First-principles data

We ran optB88-vdW on Ni2CoIn3 (Cmmm, orthorhombic) and found that its mean atomic volume is 17.5 Å³/atom.
When Hg4ZnS5 (I-4m2, tetragonal) is calculated with Stillinger-Weber (force field), the lowest q = 0 optical phonon frequency ν_opt (minus sign if imaginary) is 35.24 cm-1.
We ran MACE-MPA-0 (machine-learned potential) on ZrAu2 (I4/mmm, tetragonal) and found that its ΔH_f is -0.58 eV per atom.
When ZrTa2Al4 (I4/mmm, tetragonal) is calculated with SevenNet-0 (machine-learned potential) (remark: without LO-TO splitting), the top zone-centre optical mode is 357 cm-1.
We ran HSE06 on SrNiSO6 (P312) and found that its mean atomic volume is 11.3 Å³/atom.
We ran HISS on wurtzite GaN (P63mc, hexagonal) and found that its mean atomic volume is 11.1 Å³/atom. Experiment gives it a volume of 11.52 Å³/atom (diffraction).
We ran rev-vdW-DF2 on epsilon-InSe (P-6m2, hexagonal) (uniaxial strain ε = -1% along [0001]) and found that its E(ε) − E(0) is 0.293 meV per atom and its uniaxial tensile stress (negative in compression) is -0.284 GPa.
When Sr5CaSn2O2 (I4/mmm, tetragonal) is calculated with PBEsol, the polycrystalline transverse sound velocity is 2.897 km s⁻¹ and the θ_D^el is 321.9 K.
We ran r2SCAN+D3(BJ) on HfPt2S2Se4 (P3m1) and found that its ΔH_f is -0.87 eV per atom.
We ran r2SCAN+D3(BJ) on Hf3ZrAu4Al4 (Imm2, orthorhombic) and found that its ΔH_f is -0.62 eV per atom.
We ran PET-MAD-S 1.6+D3(BJ) (machine-learned potential) on CsRbAgCl7 (I-4m2) and found that its bulk modulus is 16 GPa.
We ran LAK on Mo2SnS6 (P-3m1, trigonal) (at the lattice parameters of Hf2SnS6) and found that its net magnetic moment μ is 0.44 μB/atom.
When KRhSe2 (R3m, rhombohedral) is calculated with PBEsol, the bulk modulus is 58 GPa.
When Cu5Bi (C2/m, monoclinic) is calculated with PBEsol, the lowest q = 0 optical phonon frequency ν_opt (minus sign if imaginary) is -32.56 cm-1.
When Hg2InAlBr4 (Cm, monoclinic) is calculated with r²SCAN (remark: without LO-TO splitting), the top zone-centre optical mode is 402 cm-1.
When NiMoO3 (R-3, rhombohedral) (under biaxial strain of -1% in the (0001) plane) is calculated with r2SCAN+rVV10, the D(E) averaged from about 0.2 eV below to about 0.2 eV above E_F is 0.280 states/eV per atom, the spin polarization near E_F is 78.35 %, the maximum site-projected spin moment is 1.471 Bohr magnetons, the E(ε) − E(0) is 2.038 meV per atom and the average in-plane stress (tensile positive) is -3.373 GPa.
When BaCaTe2 (R3m, rhombohedral) is calculated with HSE06, the theoretical smallest valence-to-conduction band gap at the same k-point is 2.835 eV.
When Sc4AsSe3 (Cmmm, orthorhombic) (+3% biaxial (001) strain at constant perpendicular cell length) is calculated with PET-OMat-S (machine-learned potential), the lowest q = 0 optical phonon frequency ν_opt (minus sign if imaginary) is 70.34 cm-1.
We ran PBEsol on CsKLi4AsP (Pmm2, orthorhombic) (at the lattice parameters of CsRbLi4AsP) (remark: without LO-TO splitting) and found that its top zone-centre optical mode is 449 cm-1.
We ran PET-OMat-S (machine-learned potential) on FeMn3B2 (Fmm2, orthorhombic) (under biaxial strain of +2% in the (001) plane) and found that its lowest q = 0 optical phonon frequency ν_opt (minus sign if imaginary) is 157.3 cm-1.
We ran HSE06 on NbPtAl2 (Cmmm) and found that its theoretical band gap is 0.00 eV.
We ran PBEsol on HfPd5Zn (P4/mmm, tetragonal) and found that its lowest q = 0 optical phonon frequency ν_opt (minus sign if imaginary) is 103.1 cm-1, its phonon-limited in-plane resistivity ρ_ab at 300 K is 11.42 μΩ·cm, its phonon-limited resistivity along the c axis at 300 K is 13.78 μΩ·cm, its EPC constant λ is 0.219 and its conduction-electron mean free path at 300 K is 13.88 nm.
When wurtzite BeO (P63mc, hexagonal) (uniaxial strain ε = +2% along [1-100]) is calculated with Tersoff (force field), the E(ε) − E(0) is 3.986 meV per atom and the uniaxial tensile stress (negative in compression) is 8.591 GPa.
When Ta8Al2SiGe (P422, tetragonal) is calculated with PBEsol, the longitudinal wave speed c_L in a polycrystal is 5.210 km s⁻¹, the polycrystalline transverse sound velocity is 2.989 km s⁻¹ and the θ_D^el is 388.7 K.